DFT results

trigonal PtLi2N2 (#164); r2SCAN+rVV10; volume 9.1 Å³ per atom
tetragonal DyTlLi2O4 (#119); DFT (r2SCAN); volume 12.0 Å³ per atom
orthorhombic TiOCl (#59); DFT (r2SCAN); volume 17.6 Å³ per atom [measured: volume 17.06 Å³/atom (diffraction)]
tetragonal Ti2BiTlO6 (#123); r2SCAN+rVV10; volume 15.1 Å³ per atom